First-principles data

We ran DFT (PBE) on NaIn2GaF6 (space group Fm-3m) and found that its volume is 16 Å³/atom. We ran r2SCAN+rVV10 on Tl$_{3}$InCl$_{6}$ (space group P2$_{1}$/c, no. 14) and found that its volume is 29 Å³/atom. When EuAu$_{2}$Si$_{2}$ (space group I4/mmm, no. 139) is calculated with DFT (PBE), the volume is 20 Å³/atom. Measurements on it find a volume of 19.15 Å³/atom (diffraction). When IrGe$_{3}$P$_{3}$ (space group Cm, no. 8) is calculated with DFT (r2SCAN), the volume is 18 Å³/atom. We ran DFT (r2SCAN) on Na2MgGeS4 (space group I-4) and found that its volume is 24 Å³/atom. We ran DFT (PBE) on ErPdSi (space group Imm2, no. 44) and found that its volume is 19 Å³/atom. We ran DFT (r2SCAN) on Sr$_{2}$RuSi (space group P4/nmm, no. 129) and found that its volume is 33 Å³/atom. We ran r2SCAN+rVV10 on rhombohedral CsGeCl$_{3}$ (space group R3m, no. 160) and found that its volume is 31 Å³/atom. We ran HSEsol on rock-salt SrSe (space group Fm-3m) and found that its volume is 30 Å³/atom. When it is measured, the volume is 30.23 Å³/atom (diffraction). When YAgTe2 (space group R-3m) is calculated with HSEsol, the volume is 28 Å³/atom. When Fe3Rh4Sb5 (space group P-43m) is calculated with DFT (r2SCAN), the volume is 19 Å³/atom. We ran hybrid DFT (HSE06) on CsCl-type RbCl and found that its volume is 31 Å³/atom. As measured, RbCl (Fm-3m) has a volume of 35.63 Å³/atom (diffraction). We ran r2SCAN+rVV10 on Co$_{2}$(TeO$_{3}$)Cl$_{2}$ (space group P2$_{1}$/m, no. 11) and found that its volume is 16 Å³/atom. When Sc$_{2}$Cu$_{2}$In (space group P4/mbm, no. 127) is calculated with DFT (r2SCAN), the volume is 18 Å³/atom. We ran DFT (PBE) on LiYbAs (space group P6$_{3}$/mmc, no. 194) and found that its volume is 20 Å³/atom. When Cs$_{3}$NiO$_{2}$(O$_{2}$) (space group P2$_{1}$/m, no. 11) is calculated with r2SCAN+U, the volume is 24 Å³/atom. When Mn$_{3}$Ni$_{3}$SbAs$_{2}$ (space group I-4m2, no. 119) is calculated with DFT (r2SCAN), the volume is 15 Å³/atom. We ran r2SCAN+rVV10 on K$_{4}$Li$_{2}$TlP$_{3}$ (space group Fmm2, no. 42) and found that its volume is 27 Å³/atom. When LiNiFeO4 (space group P2/m) is calculated with DFT (r2SCAN), the volume is 10 Å³/atom. We ran DFT (r2SCAN) on KBaBiCl6 (space group P-31c) and found that its volume is 35 Å³/atom. We ran DFT (PBE) on tetragonal Ru4FeHfGe2 (space group I41/amd) and found that its volume is 14 Å³/atom. We ran rev-vdW-DF2 on SbSiSe$_{3}$ (space group R-3, no. 148) and found that its volume is 26 Å³/atom. When Na$_{2}$PbBr$_{4}$ (space group Fd-3m, no. 227) is calculated with r2SCAN+rVV10, the volume is 33 Å³/atom. When Tl$_{2}$Se (space group P-3m1, no. 164) is calculated with rev-vdW-DF2, the volume is 33 Å³/atom.